Calculated properties

| Formula | Symmetry | System | Method | Remark | Result | lab value |
|---|---|---|---|---|---|---|
| Mn2SnS4 | #65 | - | HSE06 | - | theoretical bandgap energy 1.4 eV | - |
| Gd2W4O15 | #14 | - | r²SCAN | the magnetic order is undecided | net magnetic moment μ 0.0 μ_B/atom | - |
| AlSiCN | #160 | - | HSE06 | - | net magnetic moment μ 0.0 μ_B/atom | - |
| Sb2Te2S | R-3m | - | r2SCAN+rVV10 | - | net magnetic moment μ 0.0 μ_B/atom | - |
| WSBr | #216 | - | r2SCAN+rVV10 | - | net magnetic moment μ 0.0 μ_B/atom | - |
| 4H-indium(III) antimonide | - | - | HSE06 | - | theoretical lowest direct bandgap 0.30 eV; calculated density 5.60 g/cm3; formation energy ΔE_cp relative to the most competing phases -220 meV per atom | InSb (zinc blende, F-43m): band gap 0.17 eV (300 K, infrared absorption); InSb (zincblende, F-43m): density 5780 kg/m³ (298 K) |
| MnCoSi4 (101) | #64 | no spin | r²SCAN | - | surface energy γ 1.8 J/m² | - |
| LaTi(BO3)2 | #11 | temperature: 300 | Boltzmann equation in r2SCAN+U | - | mean phonon Γ/ω at 300 K (r2SCAN+U BTE) 2.65 %; off-diagonal share of the phonon thermal conductivity at 300 K in an r2SCAN+U BTE calculation 13.60 % | - |
| Ca5Si2N6 | C2/m | - | HSE06 | - | theoretical lowest direct bandgap 3.76 eV | - |
| W2ReC3 | #155 | - | r²SCAN | - | shear modulus 304 GPa; Young modulus 733 GPa | - |
| MgCoIn2 | #136 | - | PBEsol | - | bulk elastic modulus 82 GPa | - |
| Ti3Ru2OsP3 | Amm2 | - | r2SCAN+rVV10 | - | bulk elastic modulus 248 GPa | - |